Within r2SCAN+D3(BJ), BaAs2H8 (space group C2/m) is found to have a calculated electronic band gap of 1.87 eV.
Within DFT-LDA, NbMoTe4 (space group P-3m1) is found to have a mean density of states in a window of roughly ±0.4 eV centred on EF of 0.459 states/eV per atom.
Within HSE06 hybrid DFT, CsMnC3N3 (space group Fm-3m) (-2.25% uniaxial strain parallel to [111]) is found to have a largest on-site spin moment of 1.800 μ_B.
Pd3Se2 (space group R32) was studied in r2SCAN meta-GGA, where its compression modulus equals 98 GPa.
Within DFT-LDA, ZrRuFeAl (space group F-43m) is found to have a formation energy per atom of -0.53 eV per atom.
S (space group I4/mmm) (at 2 GPa) was studied in HSE06+D3(BJ), where its V/N equals 19.8 Å³/atom. In experiments on S (Fddd) at ambient pressure, the volume is 25.76 Å³/atom (298 K, diffraction).
PbHg3SSe3 (space group P3m1) (under biaxial strain of -4.5% in the (0001) plane, other dimensions fixed) was studied in PBE0 (remark: doubtful), where its calculated lowest direct bandgap equals 1.426 eV.
Within r2SCAN+rVV10, Sn2ZrS3Te3 (space group P3m1) (+1.6% [11-20] uniaxial strain, lateral dimensions fixed) is found to have a mean density of states in a window of roughly ±0.2 eV centred on EF of 0.191 states/eV per atom, a strain energy of 1.867 meV per atom and a tension-positive uniaxial stress of 1.400 GPa.
Within DFT (PBEsol), B6As5Sb (space group Cm) (at the lattice parameters of B6P5Sb) is found to have a mean nearest-neighbour distance of 1.986 Å and an average distance from the As site to its 4 nearest neighbors of 1.993 Å.
Within HSE06 hybrid DFT, CaPdPO6 (space group P312) (remark: doubtful: the average over energy may be far from the value at the Fermi level itself, and can even change the other way) is found to have a mean density of states in a window of roughly ±0.2 eV centred on EF of 0.425 states/eV per atom.
Within HSE06 hybrid DFT, Sr2PtAuAl12 (space group I4/mmm) is found to have a calculated electronic band gap of 0.00 eV.
Within r2SCAN meta-GGA, Co3CuAl4 (space group P2/m) (+3.6% uniaxial strain parallel to [001]) is found to have a V/N of 12.1 Å³/atom.
UFe2Si2 (space group I4/mmm) (+1.5% isotropic strain within the (001) plane) was studied in DFT (PBEsol), where its net spin moment equals 0.09 Bohr magnetons per atom.
BaScAgSe3 (space group P21/m) (under biaxial strain of +1.6% in the (001) plane, other dimensions fixed) was studied in DFT (PBEsol), where its hole conductivity effective mass (directional harmonic mean) equals 0.440 m_0, its strain energy equals 4.008 meV per atom and its average in-plane normal stress (+ tensile, − compressive) equals 1.635 GPa.
Within r2SCAN meta-GGA, SrPt2SiGe (space group I4mm) is found to have a mean density of states in a window of roughly ±0.2 eV centred on EF of 0.476 states/eV per atom.
Within HSE06 hybrid DFT, Ag6GeSO8 (space group I41/amd) (-1% biaxial strain in the (001) plane) is found to have a calculated electronic band gap of 0.82 eV.
UCoSb (space group F-43m) was studied in DFT (PBEsol), where its calculated electronic band gap equals 0.00 eV.
Within MS1, TiMnTe4 (space group C2/m) (at 8 GPa) is found to have a calculated electronic band gap of 0.00 eV.
Within r2SCAN meta-GGA, SrAu4Bi4 (space group I4/m) is found to have a lowest optical-branch frequency at the BZ center (negative for an imaginary mode) of 32.62 1/cm.
Within TASK, NiMn2S4 (space group C2/m) (remark: not the ground state; doubtful) is found to have a mean density of states in a window of roughly ±0.2 eV centred on EF of 0.464 states/eV per atom, a spin polarization P close to the Fermi level of 4.35 % and a largest on-site spin moment of 3.386 μ_B.
HfFe2 (space group Fd-3m) was studied in DFT (PBEsol), where its formation energy per atom equals -0.37 eV per atom.
hexagonal diamond (C) was studied in TPSS, where its calculated lowest direct bandgap equals 5.210 eV. In experiments on C (diamond, Fd-3m), the smallest direct gap is 7.4 eV (single crystal, 300 K, type IIa, optical).
Within DFT (PBEsol), K2AcBiTe4 (space group P2/m) is found to have a V/N of 38.2 Å³/atom.
NaLiZnS2 (space group P3m1) (+0.75% isotropic strain within the (0001) plane) was studied in r2SCAN meta-GGA, where its V/N equals 18.4 Å³/atom.
L21 MnCo2Al (-0.8% isotropic strain within the (110) plane) was studied in v2-sregTM, where its calculated electronic band gap equals 0.00 eV.
Within PET-MAD-S 1.6 (machine-learned potential), InGaWO6 (space group P-31c) (-1.5% uniaxial strain parallel to [0001]) is found to have a V/N of 11.3 Å³/atom.
Al4W2Mo3 (space group P-3m1) was studied in PBEsol+DMFT, where its highest long-lived on-site d-electron moment in the paramagnetic (PM) phase equals 0.398 μ_B, its largest instantaneous d-shell moment m_inst equals 1.813 μ_B and its quasiparticle mass renormalisation equals 1.116.
Within PET-OMat-S (machine-learned potential), Ru4Co (space group Immm) is found to have a shear modulus (VRH average) of 153.8 GPa, a Young's modulus (Voigt–Reuss–Hill average) of 385.7 GPa, an isotropic Poisson ratio (VRH) of 0.254, an isotropic aggregate VP of 6.330 km/s, an isotropic aggregate VS of 3.636 km/s and an elastic Debye temperature θD of 508.4 K.
NaHgSe (space group C2/m) (+2% uniaxial strain parallel to [001]) was studied in DFT (PBEsol), where its largest Hg–ligand distance in the first coordination shell equals 2.612 Å and its average transverse strain equals -0.503 %.
Sc2PAlO6 (space group R3) was studied in SevenNet-l3i5 (machine-learned potential), where its V/N equals 11.6 Å³/atom.
Within MACE-MPA-0 (machine-learned potential), Ni5Co2Pt4 (space group Cm) is found to have a formation energy per atom of -0.05 eV per atom.
Mn2PtIn (space group F-43m) (at the lattice parameters of Mn2CoIn) was studied in SOGGA, where its net spin moment equals 0.16 Bohr magnetons per atom. In the lab, unstrained Mn2PtIn (inverse tetragonal Heusler, I-4m2) shows a saturation moment per atom of 0.4 μB (1.8 K, magnetometry).